r2SCAN gives monoclinic LiCaZn [C2/m, #12] a net magnetic moment μ of 0.0 μB/atom.

r2SCAN gives orthorhombic Zr<sub>3</sub>CdO [Cmcm, #63] a r2SCAN square-wire resistivity ρ (w = 8 nm, T = 300 K, any SOC correction included) of 33.4 μΩ-cm, a r2SCAN Drude scattering time τ of electrons at 300 K, including any SOC correction of 9.2 fs, a phonon-limited resistivity at 77 K from the Ziman formula (r2SCAN, including any spin-orbit correction) of 7.90 μΩ-cm, a bare plasma frequency from the r2SCAN functional, after any correction for spin-orbit effects of 3.20 eV, a temperature coefficient of resistivity (TCR) due to electron-phonon scattering at 300 K of 0.370 % per K and a maximum-to-minimum directional resistivity ratio from r2SCAN with any spin-orbit coupling correction of 4.60.

r2SCAN predicts that ZnAl2GeN4 [I-42m] has a lattice thermal conductivity along the a axis at 300 K from the Boltzmann transport equation with r2SCAN of 82.09 W m-1 K-1, a κ<sub>L</sub> along b at 300 K (r2SCAN, phonon BTE) of 82.09 W m-1 K-1, a c-axis κ<sub>lat</sub> at 300 K from first-principles Boltzmann transport (r²SCAN) of 73.65 W m-1 K-1, a phonon mean free path at 50% cumulative lattice thermal conductivity at 300 K (BTE, r2SCAN) of 334.7 nm, a lattice contribution to the thermal conductivity at 300 K (directional average, single isotope per element, r2SCAN + BTE) of 86.87 W m-1 K-1 and a four-phonon contribution to the total scattering rate of heat-carrying phonons at 300 K (BTE, r2SCAN) of 3.0 %.

r2SCAN, for the best-conducting or the mean polarisation predicts that orthorhombic ZrTi<sub>3</sub>N<sub>4</sub> [Cmmm, #65] has a lowest plasmon energy for the most conductive or the average polarisation of 2.78 eV.

In the lab, Ca3N2 (α, anti-bixbyite, Ia-3) shows a band gap of 1.55 eV. HSE06 predicts that rhombohedral calcium nitride [R-3c, #167] has a theoretical E<sub>g</sub>^dir of 1.83 eV.

r2SCAN, from the optical spectrum gives VCu [P21/m] a plasma frequency of the Drude term of 3.40 eV.

HSE06 predicts that tetragonal AgCu<sub>2</sub>PSe<sub>4</sub> [I-42m, #121] has a theoretical band gap of 1.2 eV.

HSE06 predicts that tetragonal Sr<sub>2</sub>Sc<sub>2</sub>Ge<sub>2</sub>O [I4/mmm, #139] has a net magnetic moment μ of 0.0 μB/atom.

G₀W₀@r2SCAN (with r2SCAN's spin-orbit coupling added) predicts that Bi6TeO12 [R-3] has a theoretical E<sub>g</sub>^dir (G0W0+SOC) of 3.81 eV and a theoretical E<sub>g</sub>,dir − E<sub>g</sub> (G0W0+SOC) of 0.24 eV.

HSE06 gives tetragonal SrCdCl<sub>4</sub> [I4<sub>1</sub>/a, #88] (temperature: 300) a HSE06 κ<sub>ph</sub>(300 K) along the crystallographic c axis from the Peierls–Boltzmann equation of 0.72 W m-1 K-1.

r2SCANh gives Na2O [Fm-3m] an ion-clamped dielectric constant of 2.70, a min. optical phonon freq. (Γ point) of 247 cm^-1 and a wavenumber of the highest vibrational mode at the Brillouin zone center with TO–LO splitting of 461 cm^-1.

As measured, ZrPdSn (F-43m) has a volume of 21.05 Å³/atom (diffraction). r2SCAN predicts that half-Heusler ZrPdSn has a cell volume per atom of 21 Å3/atom.